Task: estimate the r2SCAN+rVV10 result for tetragonal PdPt4Sb2 (I4/mcm, No. 140).
Answer: computed band gap 0.00 eV

Q: What does r2SCAN+rVV10 give for orthorhombic cesium tellurate (Pnma, No. 62)?
A: The computed band gap is 3.75 eV.

Q: What does HSE06 give for trigonal H2Sr2Te (P-3m1, No. 164)?
A: The computed band gap is 2.31 eV.

Q: What does HSE06 give for SrCa2Y6O12 (P-6)?
A: The computed band gap is 4.93 eV.

Q: What does r2SCANh give for triclinic MoN4Sc3 (P-1, No. 2)?
A: The computed band gap is 0.32 eV.

Task: estimate the HSE06 result for CsUNbO6 (P21/c).
Answer: computed band gap 4.27 eV

Q: What does r2SCAN give for orthorhombic GaKSb4 (Pnma, No. 62)?
A: The computed band gap is 0.59 eV.

Q: What does HSE06 give for monoclinic S2SeZn3 (Cc, No. 9)?
A: The computed band gap is 3.04 eV.

Task: estimate the r2SCAN result for tetragonal GaMn7N2 (P4/mmm, No. 123).
Answer: computed band gap 0.00 eV

Task: estimate the HSE06 result for zinc-blende MgSe (F-43m).
Answer: computed band gap 3.62 eV
Experiment gives it a band gap of 4.05 eV (zinc blende, 300 K).

Q: What does r2SCAN+rVV10 give for cubic GaIn3Sb4 (P-43m, No. 215)?
A: The computed band gap is 0.00 eV.

Q: What does HSE06 give for orthorhombic Ba2O5Sc2 (Pbam, No. 55)?
A: The computed band gap is 4.17 eV.

Task: estimate the HSE06 result for cubic Ge3P4 (P-43m, No. 215).
Answer: computed band gap 0.77 eV

Task: estimate the r2SCAN result for rhombohedral AlCdSbTe (R3m, No. 160).
Answer: computed band gap 1.45 eV

Q: What does PBEsol give for tetragonal BaCu2KTe4 (I4mm, No. 107)?
A: The computed band gap is 0.00 eV.

Task: estimate the r2SCAN+rVV10 result for rhombohedral InNaSe2 (R-3m, No. 166).
Answer: computed band gap 1.47 eV

Task: estimate the HSE06 result for tetragonal As4BeHgSi2 (I-4, No. 82).
Answer: computed band gap 1.69 eV

Q: What does DD-r2SCANH give for cubic O7Sc2Ti2 (Fd-3m, No. 227)?
A: The computed band gap is 4.31 eV.

Task: estimate the HSE06 result for triclinic Ca4O20Si4Sn3Ti (P-1, No. 2).
Answer: computed band gap 5.19 eV

Task: estimate the DD-r2SCANH with spin-orbit coupling result for orthorhombic CaN4Ta2 (Ama2, No. 40).
Answer: computed band gap 1.96 eV

Task: estimate the HSE06 result for rhombohedral Ag2O6TeTi (R3, No. 146).
Answer: computed band gap 2.40 eV

Task: estimate the r2SCAN result for monoclinic Ga2HgSe3 (P21/m, No. 11).
Answer: computed band gap 1.32 eV

Task: estimate the HSE06 result for monoclinic Be2MgTe3 (Cc, No. 9).
Answer: computed band gap 2.76 eV

Task: estimate the PBEsol result for tetragonal BiHg2La (P4/mmm, No. 123).
Answer: computed band gap 0.00 eV

Task: estimate the DD-r2SCANH with spin-orbit coupling result for monoclinic Al3GaN4 (Cm, No. 8).
Answer: computed band gap 5.78 eV
Experiment gives Al0.75Ga0.25N (alloy, wurtzite, P63mc) a band gap of 5.25 eV (film, 300 K, deep-UV photoluminescence).

Task: estimate the HSE06 result for MgSc2O4 (Cmce).
Answer: computed band gap 5.22 eV

Task: estimate the DD-RSH-CAM result for garnet-type Ca3Ge3O12Tm2 (remark: 4f levels left out).
Answer: computed band gap 7.15 eV

Q: What does DD-r2SCANH with spin-orbit coupling give for monoclinic S5SeZr2 (Pm, No. 6)?
A: The computed band gap is 2.04 eV.

Task: estimate the HSE06 result for orthorhombic GaInTe (Imma, No. 74).
Answer: computed band gap 0.00 eV

Task: estimate the HSE06 result for AgSbTe (Pnma) (remark: without spin-orbit coupling).
Answer: computed band gap 0.13 eV

Q: What does HSE06 give for Ca3Al2O6 (R3c)?
A: The computed band gap is 5.59 eV.

Q: What does r2SCAN give for AgGaAl4S8 (P-42m)?
A: The computed band gap is 2.32 eV.